{"compound": "CuPt-ordered InAlP2", "space_group": "R3m", "system": "-4.5% biaxial strain in the (0001) plane", "method": "HSE06@PBE", "calculated min. direct gap [eV]": 1.964, "measured": "Al0.5In0.5P (alloy, F-43m): smallest direct gap = 2.61 eV (film, 6e+17 carriers per cm³, p-type cladding layer in laser structure, photoreflectance)"}
{"compound": "orthorhombic ordered Sb2Se1.5S1.5", "space_group": "Pmn2_1", "system": "-0.8% (010) biaxial strain", "method": "PBE0@PBE", "calculated min. direct gap [eV]": 1.974, "measured": "Sb2Se1.5S1.5 (alloy, Pnma): band gap = 1.33 eV (nanostructure, optical absorption)"}
{"compound": "GaAlO3", "space_group": "Cm", "system": "-1.5% biaxial strain in the (100) plane", "method": "PBE0@PBE", "calculated min. direct gap [eV]": 5.938, "measured": "GaAlO3 (alloy, R-3c): band gap = 6.45 eV (film, XPS energy-loss onset)"}
{"compound": "orthorhombic W3MoS6Se2", "space_group": "Imm2", "system": "under biaxial strain of +2% in the (010) plane, other dimensions fixed", "method": "MS2", "calculated min. direct gap [eV]": 0.982}
{"compound": "tetragonal BaCu2Se2", "space_group": "I4/mmm", "method": "DFT (r2SCAN)", "calculated min. direct gap [eV]": 0.649, "measured": "BaCu2Se2 (Pnma): band gap = 1.8 eV (powder, 295 K, diffuse reflectance)"}
{"compound": "Y2PF3", "space_group": "Cmmm", "method": "GW (G₀W₀@PBE)", "calculated min. direct gap [eV]": 2.585}
{"compound": "tetragonal CsRbSnBr2Cl4", "space_group": "I-4m2", "system": "shear strain of +3% between the [100] and [001] directions", "method": "DFT-PBE", "calculated min. direct gap [eV]": 2.026}
{"compound": "tetragonal LiNbO3", "space_group": "P4mm", "system": "shear strain of +2.25% between the [001] and [110] directions", "method": "HSE06@PBE", "calculated min. direct gap [eV]": 4.612, "measured": "unstrained LiNbO3 (R3c): smallest direct gap = 3.8 eV (single crystal, optical absorption)"}